Calculated properties

formula, space group, system, functional, remark, result, lab value
Mg2Si, "Fm-3m, #225", with r2SCAN cell and atomic positions, HISS, -, computed least direct gap 2.90 eV, "smallest direct gap 2.17 eV (roughly, at 77 K, by reflectivity)"
RbYTe2O6, "Pnma, #62", -, DFT (LDA), -, formation energy -2.13 eV/atom, -
BiTaO4, Pnna, -, SCAN, -, formation energy -2.34 eV/atom, -
Ti4O7, P-1, -, LAK, -, lattice constant a 5.647 Å; lattice constant b 6.981 Å; lattice constant c 7.162 Å; cell angle α 64.14 degrees; cell angle β 71.09 degrees; cell angle γ 74.87 degrees, "a = 5.593 Å (X-ray diffraction, on the paper's own axes)"
C14 TiCr2, P63/mmc, -, DFT-HSE06, -, volume 16.5 Å³/atom, volume 14.05 Å³/atom (diffraction)
NiSO4·H2O, C2/c, -, revTPSS, -, elastic constant C33 88.8 GPa; elastic constant C44 33.8 GPa; elastic constant C66 31.1 GPa, -
β′-AlTiNi2, -, -, OFR2, -, spin moment of Ni 0.00 μB, -
bixbyite In2O3, -, r2SCAN-D4 optimized structure, DFT-r2SCAN, -, electronic permittivity 4.30, electronic permittivity 4.08 (single crystal)
C14 ScFe2, P63/mmc, -, revPBE+D3, -, formation energy -0.30 eV/atom, -
BiPbO2Cl, "Cmcm, #63", with r2SCAN cell and atomic positions, r2SCAN0, -, computed least direct gap 4.09 eV, "optical gap 2.45 eV (at an unstated temperature, by diffuse reflectance, on a powder)"
Fe2P-type Pd2Si, -, -, r2SCAN+rVV10, -, volume 14.0 Å³/atom, volume 13.94 Å³/atom (diffraction)
AlZr3, "Pm-3m, #221", -, DFT-r2SCAN, -, volume 21.0 Å³/atom, volume 21.18 Å³/atom (diffraction)
γ'-MoC, "P63/mmc, #194", -, rVV10, -, lattice constant a 3.040 Å; lattice constant c 10.761 Å, "a = 2.932, c = 10.97 Å (γ', TiP type, probably stabilised by oxygen or other impurities)"
Be4B, P4/nmm, -, rVV10, -, volume 7.8 Å³/atom, volume 8.00 Å³/atom (diffraction)
AgSbO3, Fd-3m, -, vdW-DF-cx, -, computed least direct gap 0.22 eV, "optical gap 2.3 eV (at room temperature, by spectroscopic ellipsometry, on a polished pressed pellet)"
Heusler AlHfNi2, "Fm-3m, #225", -, optB88-vdW, -, formation energy -0.65 eV/atom, formation enthalpy -232.8 kJ/mol (high-temperature direct synthesis calorimetry)
Mn5Si3-type Y5Si3, -, -, DFT-r2SCAN, -, lattice constant c 6.400 Å, "a = 8.409, c = 6.342 Å (polycrystal, powder X-ray diffraction)"
LuNi2B2C, I4/mmm, -, optB86b-vdW, -, bulk modulus 197 GPa, -
pyrite-type RuS2, "Pa-3, #205", -, PBE0, -, computed least direct gap 3.16 eV, smallest direct gap 1.85 eV
Cr2GeC MAX phase, -, -, r2SCAN0, -, elastic constant C33 298 GPa; elastic constant C44 114 GPa; elastic constant C66 86.8 GPa, -
CuBiOSe, "P4/nmm, #129", -, r2SCAN+rVV10, -, formation energy -0.77 eV/atom, -
rock-salt YbAs, -, -, HSE06+D3, -, formation energy -1.21 eV/atom, formation enthalpy -61.8 kcal/mol (NaCl structure)
spinel Cr2HgS4, -, -, HSEsol, -, formation energy -0.90 eV/atom, -
L21 SnMnNi2, -, -, optB88-vdW, -, spin moment of Ni 0.22 μB; spin moment of Mn 3.52 μB, -
zircon-type VYO4, -, -, LAK, -, lattice constant a 7.168 Å; lattice constant c 6.341 Å, "a = 7.116, c = 6.287 Å (powder XRD)"
monoclinic LiBO2, -, -, r2SCAN+D3, -, computed band gap 6.53 eV, optical gap 7.56 eV (vacuum-UV transmission cutoff)
cotunnite-type CaH2, Pnma, -, "PET-OMATPES (a learned potential that was trained on r2SCAN), at its own relaxed structure and not DFT's", -, volume 11.8 Å³/atom, "volume 12.25 Å³/atom (150 K, diffraction)"
CuCdSe2O6, "P21/c, #14", -, DFT-HSE06, -, computed least direct gap 4.00 eV, -
cubic ZrO2, Fm-3m, -, B3LYP, -, TO phonon at Γ 234 cm⁻¹, zone-centre TO phonon 354 cm⁻¹ (fluorite)
NbN, Fm-3m, -, rVV10, -, elastic constant C33 626 GPa; elastic constant C44 64.6 GPa; elastic constant C66 64.6 GPa, "C44 117 GPa (295 K, neutron scattering)"
NbS2Cl2, "C2/m, #12", at the r2SCAN+rVV10 geometry, DD-r2SCANH with spin-orbit coupling, -, computed band gap 2.94 eV, "band gap 1.89 eV (single crystal, 298 K, indirect, optical absorption)"
TbRbSe2, "R-3m, #166", at the r2SCAN+rVV10 geometry, DFT-HSE06, 4f levels left out, computed band gap 2.69 eV, -